Simulation summary

When ScInN2 (Pmn21) is calculated with DFT (r2SCAN), the calculated direct band gap is 2.03 eV. When MgBe2(PO4)2 (C2) is calculated with r2SCAN+U, the formation energy per atom is -2.84 eV per atom. When Pr2NiCrO6 (P2_1/c) is calculated with r2SCAN+U, the formation energy per atom is -2.79 eV per atom. When Pt3Sb2Se2 (C2/m) is calculated with DFT (r2SCAN), the volume is 21.8 A^3/atom. We ran DFT (r2SCAN) on Lu3Ni2AgAl3 (P-62m) (no spin) and found that its formation energy per atom is -0.51 eV per atom. When tetragonal tungsten disilicide (I4/mmm) is calculated with DFT (r2SCAN), the volume is 13.4 A^3/atom. In experiments on WSi2 (I4/mmm), the volume is 13.48 Å³/atom (diffraction). When Zn2(OH)4·3H2O (C2) is calculated with DFT (r2SCAN), the net spin moment is 0.00 Bohr magnetons per atom. We ran DFT (r2SCAN) on MnPt3Si (P4/nmm) and found that its volume is 15.2 A^3/atom. We ran DFT (r2SCAN) on GdMg3 (Fm-3m) and found that its net spin moment is 0.00 Bohr magnetons per atom. We ran DFT (r2SCAN) on thallium chloride (Fm-3m) and found that its formation energy per atom is -1.17 eV per atom. Measurements on TlCl (Pm-3m) find a formation enthalpy of -204.9 kJ/mol (298 K). When Ti4N5 (C2/m) is calculated with DFT-PBE, the volume is 10.4 A^3/atom. We ran r2SCANh on BaHgO2 (C2/m) and found that its net spin moment is 0.00 Bohr magnetons per atom. We ran r2SCAN+rVV10 on RbLiHg2Br6 (P1) and found that its volume is 31.0 A^3/atom. We ran r2SCAN+rVV10 on CaMgBiI (P-3m1) and found that its D_calc is 4.88 g/cm³, its signed distance to the hull of all other phases (positive above) is 13 meV per atom and its cohesive energy is 3.12 eV per atom. We ran DFT (r2SCAN) on ScIr3Al2 (P-3m1) and found that its formation energy per atom is -1.06 eV per atom. When scheelite-type barium tungstate is calculated with r2SCAN+rVV10, the volume is 16.5 A^3/atom.